Ti2Si2CrC5 (P3m1); PBEsol+SOC; magnetic moment 0.20 μB per atom
Pt7CoSi2 (I4/mmm); MS0; magnetic moment 0.26 μB per atom
NiCoFe5Mn (Immm), +3% equibiaxial strain in (001), other strain components zero; DFT-r2SCAN; magnetic moment 2.43 μB per atom
Sn2V (P6422), constrained to the NbSn2 lattice; vdW-DF2; magnetic moment 0.16 μB per atom
Au4MnTe4 (I-42m); DFT-r2SCAN; magnetic moment 0.45 μB per atom
AgOsTaO6 (P312); DFT-PBEsol; magnetic moment 0.20 μB per atom
CrTaNbN3 (P3m1); WC; magnetic moment 0.33 μB per atom
NiBa3O4 (R-3c), uniaxial ε_[0001] = +2%, ε_⊥ = 0; DFT-PBEsol; magnetic moment 0.25 μB per atom
full-Heusler GaMnCo2; DFT-r2SCAN; magnetic moment 1.07 μB per atom; vs experiment: saturation moment per atom 1.035 μB (5 K, magnetometry)
VZrSi2O7 (C2), magnetic moments reversed on every other (001) plane; mBEEF; magnetic moment 0.00 μB per atom
CrNi2Sn (Pm-3m); MS-PBEl (remark: not the ground state); magnetic moment 0.65 μB per atom
GdSiO (R-3m); DFT-r2SCAN; magnetic moment 2.33 μB per atom
Mn2SiSe4 (I-42m); DFT-r2SCAN (remark: doubtful: it relaxed to a cell whose proportions differ from the given one's by over 8%); magnetic moment 0.00 μB per atom
AgNiB2F8 (P-3m1); PBEsol+SOC; magnetic moment 0.10 μB per atom
Cu2TiO4 (Fd-3m); WC; magnetic moment 0.28 μB per atom
HgCrO2 (R-3m), parallel spins; DFT-HSE06; magnetic moment 0.57 μB per atom